Computed values

formula, space group, system, method, remark, result, measured
AlCu2Ag, P-6m2, -, LDA, doubtful, density of electronic states g(E) within roughly 0.2 eV on either side of the Fermi level 0.203 states/eV per atom, -
IrRu5, R32, under uniaxial strain of -1% in the [11-20] direction, GGA-PBEsol, -, computed band gap 0.00 eV, -
Sn2PbZn3P6, P-4m2, "biaxial ε∥ = -1.2%, (100) plane", GGA-PBE, -, E(ε) − E(0) 2.997 meV per atom; mean in-plane stress (negative in compression) -1.639 GPa, -
SnVSe4, -, "atomically thin sheet, uniaxially strained in-plane by -2%, normal to a shortest lattice vector", GGA-PBEsol, -, lateral strain ε_lat (in-plane) 0.472 %, -
ZnNi3Cr2, P4/mmm, -, MACE-MPA-0 (machine-learned potential), -, volume per atom 11.5 Å³/atom, -
AlGaNAs, P3m1, -, RPBE, -, density of electronic states g(E) within roughly 0.2 eV on either side of the Fermi level 0.099 states/eV per atom, -
OsNbO4, Cmmm, under uniaxial strain of -1% in the [100] direction, GGA-PBE, -, density of electronic states g(E) within roughly 0.2 eV on either side of the Fermi level 0.524 states/eV per atom; E(ε) − E(0) 1.452 meV per atom; tension-positive uniaxial stress -4.248 GPa, -
FeCoGa2, P4/mmm, -1.2% uniaxial strain along [110], GGA-PBE, -, net magnetization 0.10 Bohr magnetons per atom, -
In6P5Sb, Cm, -, PET-OMAD-S (machine-learned potential), -, min. optical phonon freq. at Γ (imag. as negative) 39.90 cm^-1, -
TaAgP2, R-3m, -, PET-OMAD-S (machine-learned potential), -, volume per atom 16.4 Å³/atom, -
ordered Cd0.5Zn0.5Se, P3m1, -, HSE06@PBE, -, computed lowest direct bandgap 1.621 eV, "Cd0.5Zn0.5Se (alloy, F-43m): band gap 2.1 eV (experimental value quoted from Adachi's 2009 compilation)"
WHfN2, P-6m2, -, PET-OMat-S (machine-learned potential), -, min. optical phonon freq. at Γ (imag. as negative) 126.7 cm^-1, -
ordered Sb2Te0.75Se2.25, Pm, under uniaxial strain of +1% in the [010] direction, HSE, -, computed lowest direct bandgap 0.902 eV, -
LaBa2TaO6, C2/m, -, HSE06@PBE, -, computed lowest direct bandgap 5.584 eV, -
ordered Ga1.5Al0.5O3, Cm, under uniaxial strain of +2.4% in the [100] direction, GGA-PBE, -, computed lowest direct bandgap 2.703 eV, "Ga1.5Al0.5O3 (alloy, monoclinic beta, C2/m): band gap 5.15 eV (film, XPS energy loss onset)"
W5Te8, P-3m1, -, PET-OMat-S (machine-learned potential), -, volume per atom 24.4 Å³/atom, -
V2MgO6, C2/m, under uniaxial strain of -1.6% in the [100] direction, GGA-PBEsol, -, a-axis lattice constant 9.721 angstrom; unit-cell parameter b 3.484 angstrom; c-axis lattice parameter 6.984 angstrom; D_calc 3.162 g/cm3; mean nearest-neighbor separation 1.736 angstrom; shortest center-to-vertex distance in the Mg coordination polyhedron 2.022 angstrom, "V2MgO6 (monoclinic brannerite-type, C2/m): a = 9.296, b = 3.5, c = 6.741 Å (powder XRD, on the paper's own axes)"
WTe2, -, atomically thin sheet, GGA-PBEsol, -, electron affinity (EA) 3.54 eV, -
PbSi5, P3m1, under uniaxial strain of -1.2% in the [0001] direction, LDA, -, computed band gap 0.00 eV, -
Sn3ZrC4, P-43m, under uniaxial strain of +1.5% in the [001] direction, r²SCAN, -, E(ε) − E(0) 1.432 meV per atom; tension-positive uniaxial stress 1.913 GPa, -
Sr2PbNbO6, P4/mmm, -, MACE-MPA-0 (machine-learned potential), -, Hill shear modulus 51.53 GPa; VRH-averaged elastic modulus E 134.4 GPa; single-crystal elastic constant C11 176.9 GPa; single-crystal elastic constant C12 100.2 GPa; single-crystal elastic constant C13 58.41 GPa; single-crystal elastic constant C33 242.8 GPa, -
H2O, P42nm, +3.6% uniaxial strain along [001], r2SCAN+D3(BJ), -, computed band gap 6.33 eV, "unstrained H2O (ice, P63/mmc): optical gap 7.4 eV (ultraviolet absorption edge)"
Zr2ScKO6, Amm2, -, r2SCAN0, -, computed band gap 6.18 eV, -
6R-CaSi2, -, -, GGA-PBEsol, -, volume per atom 21.3 Å³/atom, CaSi2 (P-3m1): volume 22.25 Å³/atom (diffraction)